[PBEsol] Ti18Al5Sn7N9 (titanium aluminum tin nitride) [Cm]: density = 5.87 g cm⁻³, E_compound − E_competing phases = 19 meV per atom, D(EF) = 0.44 per eV per atom
[r2SCAN] Sc6CoTe2 (scandium cobalt telluride) [P-62m]: net magnetic moment μ = 0.0 μB/atom
[r2SCAN] TaNi2Pd intermetallic [Pmmn]: shear modulus G = 97 GPa, tensile modulus = 256 GPa
[HSE06 with independent particles] LiCuO2 (lithium copper oxide) [C2/m], wavelength: 589: HSE06 absorption coefficient at 589 nm = 0 per μm, independent-particle optical dielectric constant from the HSE06 band structure = 5.42
[r2SCAN] FePd intermetallic [P4/mmm]: largest atomic magnetic moment = 3.17 μ_B, magnetization = 1.37 T, abs((N_↑ − N_↓)/(N_↑ + N_↓)) at EF = 60 %, E(lowest non-FM order) − E(FM) = 5 meV per magnetic atom [measured: FePd (L1_0, P4/mmm): saturation magnetisation = 1.37 T (298 K); FePd (alloy, Fm-3m): ordered moment = 2.85 μB (for Fe)]
[HSE06] AlTiTaO6 (aluminum titanium tantalum oxide) [P42nm]: calculated lowest direct bandgap = 3.67 eV, calculated band gap with SOC = 3.67 eV
[r2SCAN+rVV10] Sc29S35 [R-3]: net magnetic moment μ = 0.0 μB/atom
[r2SCAN] RbLiBaCaH6 [F-43m]: calculated Eg = 3.2 eV
[r2SCAN] CuMgPS4 [I-4]: density = 2.76 g cm⁻³, E_compound − E_competing phases = 24 meV per atom, E_coh = 3.68 eV/atom
[r2SCAN] Li3Ca3Nd3Mg17Zn3 [R3m], spin-paired calculation: ΔEf = -0.1 eV/atom
[r2SCAN] GdPSe [Pnma]: net magnetic moment μ = 0.0 μB/atom
[PBEsol, with faces that a learned potential relaxed and DFT didn't] KCuIn2S4 (potassium copper indium sulfide) [I-42m], face: (0 0 1): energy of formation of a 5 nm nanocrystal based on surface slabs optimised with an ML potential instead of DFT = -0.546 eV/atom